Q: What does DFT (PBEsol) give for Ti2RuGe2 in P4/mbm, #127?
A: The elastic modulus C33 is 211.2 GPa, the elastic modulus C44 is 106.3 GPa, the ν_H is 0.271, the polycrystalline P-wave velocity is 6.254 km/s, the isotropic aggregate V_S is 3.505 km/s and the θ_D^el is 469.9 K.

Task: estimate the HSE06 hybrid DFT result for Hf4Si2CN in P-3m1, #164.
Answer: elastic modulus C33 334.2 GPa, elastic modulus C44 149.0 GPa, ν_H 0.241, polycrystalline P-wave velocity 5.522 km/s, isotropic aggregate V_S 3.225 km/s and θ_D^el 430.9 K

Q: What does r2SCAN meta-GGA give for Nb10Ga7 in P-31m?
A: The elastic modulus C33 is 311.1 GPa, the elastic modulus C44 is 81.63 GPa, the ν_H is 0.265, the polycrystalline P-wave velocity is 6.021 km/s, the isotropic aggregate V_S is 3.406 km/s and the θ_D^el is 439.8 K.

Q: What does DFT-LDA give for Ni2Mn in P-3m1 (remark: not the ground state)?
A: The elastic modulus C33 is 324.0 GPa, the elastic modulus C44 is 39.36 GPa, the maximum local spin moment is 2.048 μ_B, the MAE per atom (> 0 for easy axis) is 0.090 meV per atom, the magnetocrystalline anisotropy constant K (K > 0 for an easy axis) is 1.399 MJ/m³ and the atomic orbital magnetic moment (most magnetic element) is -0.002 μ_B.

Task: estimate the rev-vdW-DF2 result for Pb2GeBr6 in R-3m, #166.
Answer: elastic modulus C33 22.17 GPa, elastic modulus C44 8.82 GPa and ν_H 0.297

Q: What does HSE06 hybrid DFT give for ZrIr6Al in P4/mmm?
A: The elastic modulus C33 is 433.3 GPa, the elastic modulus C44 is 207.1 GPa, the ν_H is 0.285, the polycrystalline P-wave velocity is 5.310 km/s, the isotropic aggregate V_S is 2.912 km/s and the θ_D^el is 395.4 K.

Task: estimate the DFT (PBEsol) result for PaAsSe in P4/nmm, #129.
Answer: elastic modulus C33 161.2 GPa, elastic modulus C44 47.45 GPa, maximum local spin moment 0.402 μ_B, ν_H 0.287, polycrystalline P-wave velocity 4.230 km/s and isotropic aggregate V_S 2.312 km/s

Q: What does r2SCAN+D3(BJ) give for Ag2IrI6 in R-3, #148?
A: The elastic modulus C33 is 22.53 GPa, the elastic modulus C44 is 4.76 GPa and the ν_H is 0.348.

Q: What does DFT (PBEsol) give for NiWAs2 in P6_3/mmc, #194 (lattice parameters set to NiWP2 values)?
A: The elastic modulus C33 is 498.5 GPa, the elastic modulus C44 is 225.6 GPa, the ν_H is 0.323, the polycrystalline P-wave velocity is 6.301 km/s, the isotropic aggregate V_S is 3.224 km/s and the θ_D^el is 454.9 K.

Task: estimate the r2SCAN meta-GGA result for TiInBr6 in R-3.
Answer: elastic modulus C33 55.00 GPa, elastic modulus C44 22.29 GPa, ν_H 0.209, polycrystalline P-wave velocity 3.215 km/s, isotropic aggregate V_S 1.949 km/s and θ_D^el 209.6 K

Task: estimate the PBEsol+U result for CaNiBr6 in R-3, #148.
Answer: elastic modulus C33 61.25 GPa, elastic modulus C44 13.52 GPa, ν_H 0.372, polycrystalline P-wave velocity 3.434 km/s, isotropic aggregate V_S 1.550 km/s and θ_D^el 176.7 K

Task: estimate the DFT (PBEsol) result for Al2B2P3N in P3m1, #156.
Answer: elastic modulus C33 345.4 GPa, elastic modulus C44 74.24 GPa, ν_H 0.230, H_V (empirical estimate) 13.54 GPa, polycrystalline P-wave velocity 9.438 km/s and isotropic aggregate V_S 5.585 km/s

Q: What does r2SCAN meta-GGA give for Mg2SnS4 in I-42m, #121?
A: The elastic modulus C33 is 43.12 GPa, the elastic modulus C44 is 24.79 GPa, the ν_H is 0.303, the polycrystalline P-wave velocity is 4.261 km/s, the isotropic aggregate V_S is 2.264 km/s and the θ_D^el is 256.4 K.

Task: estimate the HSE06 hybrid DFT result for Ni3Ga in I4/mmm, #139.
Answer: elastic modulus C33 221.2 GPa, elastic modulus C44 126.4 GPa, ν_H 0.344, polycrystalline P-wave velocity 5.576 km/s, isotropic aggregate V_S 2.721 km/s and θ_D^el 407.9 K

Task: estimate the DFT (PBEsol) result for V2TaIr9 in P4/mmm.
Answer: elastic modulus C33 587.7 GPa, elastic modulus C44 282.2 GPa, ν_H 0.231, polycrystalline P-wave velocity 5.781 km/s, isotropic aggregate V_S 3.421 km/s and θ_D^el 468.2 K

Task: estimate the DFT (PBEsol) result for Sc2InTe in P6_3/mmc, #194.
Answer: elastic modulus C33 101.8 GPa, elastic modulus C44 56.20 GPa, ν_H 0.296, polycrystalline P-wave velocity 4.346 km/s, isotropic aggregate V_S 2.338 km/s and θ_D^el 267.5 K

Q: What does HSE06 hybrid DFT give for BaTlO6I in P312?
A: The elastic modulus C33 is 86.28 GPa, the elastic modulus C44 is 29.66 GPa, the ν_H is 0.326, the polycrystalline P-wave velocity is 4.398 km/s, the isotropic aggregate V_S is 2.233 km/s and the θ_D^el is 292.0 K.

Task: estimate the r2SCAN meta-GGA result for BiGa2FeO6 in R3, #146 (remark: not the ground state).
Answer: elastic modulus C33 248.1 GPa, elastic modulus C44 62.24 GPa, maximum local spin moment 4.047 μ_B, ν_H 0.320, polycrystalline P-wave velocity 5.954 km/s and isotropic aggregate V_S 3.061 km/s

Task: estimate the HSE06 hybrid DFT result for ScYAsSb in R3m.
Answer: elastic modulus C33 125.9 GPa, elastic modulus C44 60.53 GPa, ν_H 0.242, polycrystalline P-wave velocity 5.017 km/s, isotropic aggregate V_S 2.928 km/s and θ_D^el 331.4 K

Q: What does DFT (PBEsol) give for Rb2NaP in P6_3/mmc, #194?
A: The elastic modulus C33 is 19.02 GPa, the elastic modulus C44 is 10.32 GPa, the ν_H is 0.252, the polycrystalline P-wave velocity is 3.165 km/s, the isotropic aggregate V_S is 1.823 km/s and the θ_D^el is 187.8 K.

Task: estimate the HSE06 hybrid DFT result for CsRbBr2I4 in R-3m, #166.
Answer: elastic modulus C33 21.97 GPa, elastic modulus C44 2.01 GPa, ν_H 0.339, polycrystalline P-wave velocity 1.563 km/s, isotropic aggregate V_S 0.771 km/s and θ_D^el 71.60 K

Q: What does HSE06 hybrid DFT give for Nb3Si2 in P4/mbm, #127?
A: The elastic modulus C33 is 335.2 GPa, the elastic modulus C44 is 143.8 GPa, the ν_H is 0.253, the polycrystalline P-wave velocity is 7.313 km/s, the isotropic aggregate V_S is 4.207 km/s and the θ_D^el is 555.6 K.

Task: estimate the DFT (PBEsol) result for TaCu2Al5 in I4/mmm, #139.
Answer: elastic modulus C33 134.9 GPa, elastic modulus C44 87.55 GPa, ν_H 0.312, polycrystalline P-wave velocity 5.631 km/s, isotropic aggregate V_S 2.946 km/s and θ_D^el 403.8 K

Q: What does BEEF-vdW give for RaNiCl6 in R-3m?
A: The elastic modulus C33 is 59.16 GPa, the elastic modulus C44 is 7.91 GPa, the ν_H is 0.332, the polycrystalline P-wave velocity is 2.589 km/s, the isotropic aggregate V_S is 1.298 km/s and the θ_D^el is 143.8 K.

Task: estimate the rVV10 result for carbon diselenide in P4_2/mnm, #136.
Answer: elastic modulus C33 10.89 GPa, elastic modulus C44 3.19 GPa and ν_H 0.380

Q: What does DFT (PBEsol) give for Pt6InAl in P4/mmm, #123?
A: The elastic modulus C33 is 320.8 GPa, the elastic modulus C44 is 103.2 GPa, the ν_H is 0.345, the polycrystalline P-wave velocity is 4.419 km/s, the isotropic aggregate V_S is 2.150 km/s and the θ_D^el is 290.1 K.

Task: estimate the DFT (PBEsol) result for Ca2LaBiO6 in R-3, #148.
Answer: elastic modulus C33 151.9 GPa, elastic modulus C44 55.56 GPa, ν_H 0.286, polycrystalline P-wave velocity 5.713 km/s, isotropic aggregate V_S 3.128 km/s and θ_D^el 418.4 K

Task: estimate the rev-vdW-DF2 result for InGaSe2 in P3m1, #156.
Answer: elastic modulus C33 32.48 GPa, elastic modulus C44 9.17 GPa and ν_H 0.258

Task: estimate the HSE06 hybrid DFT result for Mg4PdAg2 in R-3m, #166.
Answer: elastic modulus C33 96.18 GPa, elastic modulus C44 28.96 GPa, ν_H 0.294, polycrystalline P-wave velocity 4.328 km/s, isotropic aggregate V_S 2.339 km/s and θ_D^el 289.1 K

Task: estimate the r2SCAN meta-GGA result for niobium(III) nitride in I4_1md, #109.
Answer: elastic modulus C33 646.8 GPa, elastic modulus C44 221.5 GPa, ν_H 0.203, polycrystalline P-wave velocity 8.980 km/s, isotropic aggregate V_S 5.479 km/s and θ_D^el 813.4 K
Experiment gives NbN (hexagonal epsilon-NbN, P63/mmc) a Poisson's ratio of 0.272 (ceramic, 300 K, ultrasonic interferometry), a longitudinal speed of sound of 8.77 km/s (ceramic, 300 K, ultrasonic interferometry), a transverse speed of sound of 4.91 km/s (ceramic, 300 K, ultrasonic interferometry) and a Debye temperature of 738 K (ceramic, 300 K, from elastic constants, ultrasonic interferometry).

Task: estimate the HSE06 hybrid DFT result for TiTa4Mn5 in P4/mmm.
Answer: elastic modulus C33 492.4 GPa, elastic modulus C44 107.8 GPa, ν_H 0.260, polycrystalline P-wave velocity 5.823 km/s, isotropic aggregate V_S 3.314 km/s and θ_D^el 456.4 K

Q: What does DFT (PBEsol) give for CsCuF6 in R-3, #148?
A: The elastic modulus C33 is 35.33 GPa, the elastic modulus C44 is 2.80 GPa, the ν_H is 0.342, the polycrystalline P-wave velocity is 2.302 km/s, the isotropic aggregate V_S is 1.129 km/s and the θ_D^el is 148.8 K.